Formula; Symmetry; Case; Method; Remark; Calculated E_gap [eV]; experiment
TlAuSe; Cmcm; on the lattice of KAuSe; r²SCAN; -; 0.52; -
Sc₅SiTe₄; I4/m; +3% biaxial strain in the (001) plane; HSE06; -; 0.00; -
C₁₈H₁₀Cl₂O₂S₂; P-1; at 4.5 GPa; rVV10; doubtful: the cell isn't fully relaxed; 1.08; C18H10Cl2O2S2 (P-1) at ambient pressure: optical gap = 2.08 eV (295 K, optical spectroscopy)
Hf₆CO₂; P-31m; -; HISS; -; 0.00; -